First-principles data

NbSiC₂ in P3m1 by PBE → volume per atom 12.4 Å³ per atom
Sn₅Ge₅Si₆ in Cm, under biaxial strain of +1.5% in the (001) plane by PBEsol → volume per atom 25.5 Å³ per atom
In₂B₂N₃As in Pmm2 by r²SCAN+rVV10 → volume per atom 13.3 Å³ per atom
Al₂PAs in R3m by PBE+D3(BJ) → volume per atom 21.5 Å³ per atom
LaAgNCl in R3m by PBEsol → volume per atom 19.8 Å³ per atom
TiSnMg₂O₆ in Pmm2 by r2SCAN → volume per atom 13.1 Å³ per atom
TaHfSr₂O₆ in P4/mmm by SevenNet-0 (machine-learned potential) → volume per atom 13.8 Å³ per atom
NaAlTe2 in Amm2 by r²SCAN+D3(BJ)-ATM → volume per atom 28.2 Å³ per atom
HgMgH₃F in Amm2, 4 GPa by PBE → volume per atom 11.5 Å³ per atom
ZrHfO₄ in Pc by PBE → volume per atom 11.9 Å³ per atom
TiZrSe₄ in P2/m by r²SCAN+D3(BJ) → volume per atom 23.7 Å³ per atom; vs expt.: volume = 23.13 Å³/atom (diffraction)
1T-TiS₂, under biaxial strain of +2% in the (0001) plane by rev-vdW-DF2 → volume per atom 19.1 Å³ per atom; vs expt.: unstrained TiS2 (P-3m1): volume = 18.96 Å³/atom (diffraction)
GaAlIn₂O₆ in Cm by PET-OMAD-S (machine-learned potential) → volume per atom 11.4 Å³ per atom
In₂Pd₃ in R-3m by PET-OMat-S (machine-learned potential) → volume per atom 17.9 Å³ per atom
WGe₂ in I4/mmm, 4.5 GPa by PBEsol → volume per atom 14.6 Å³ per atom
Rb3As5O9 in P31m by PBE → volume per atom 22.4 Å³ per atom
CuPt-type GaInP₂, under biaxial strain of +1.5% in the (0001) plane by LDA → volume per atom 22.8 Å³ per atom
GeY₂S₄ in I-4m2, uniaxial strain ε = +2.25% along [001] by PBE → volume per atom 24.2 Å³ per atom
SnHf₂SiO₈ in I-4m2 by LDA → volume per atom 11.6 Å³ per atom
PbGe₃Si₂N₈ in C2 by PET-MAD-S 1.6 (machine-learned potential) → volume per atom 11.5 Å³ per atom
AlGa₃P₂As₂ in Pm, under biaxial strain of +1.6% in the (001) plane by PET-OMAD-S+D3(BJ) (machine-learned potential) → volume per atom 21.3 Å³ per atom
K2NiF4-type Ca₂GeO₄, 5 GPa by PBEsol → volume per atom 11.3 Å³ per atom; vs expt.: Ca2GeO4 (Pnma) at ambient pressure: volume = 14.46 Å³/atom (295 K, diffraction)
Mn2Ir3Cu3 in P-4m2, at 15 GPa by PBEsol → volume per atom 12.0 Å³ per atom
YScNb2O8 in P2, +0.75% biaxial strain in the (001) plane by PBEsol → volume per atom 11.7 Å³ per atom
Bi₂Ni in C2/m, under biaxial strain of -1.6% in the (001) plane by SevenNet-0 (machine-learned potential) → volume per atom 23.6 Å³ per atom
SnPtCuAg in F-43m by PBEsol → volume per atom 16.0 Å³ per atom
InSbSeTe2 in R3m, -3% biaxial strain in the (0001) plane by PBE+D3(BJ) → volume per atom 28.3 Å³ per atom
Th2Sb2SeS in P21/m, at 3 GPa by PBEsol → volume per atom 24.2 Å³ per atom
WMo3Se2Te6 in P3m1, +1.5% biaxial strain in the (0001) plane by rev-vdW-DF2 → volume per atom 24.6 Å³ per atom
Ga₉ScLu₂ in P-3m1 by RPBE → volume per atom 19.3 Å³ per atom
Ir₃Mn₃La₂Ge₄ in P2/m, under biaxial strain of +1.5% in the (001) plane by PBEsol → volume per atom 17.1 Å³ per atom
NbSnCaKO₆ in F-43m by MACE-MPA-0 (machine-learned potential) → volume per atom 13.4 Å³ per atom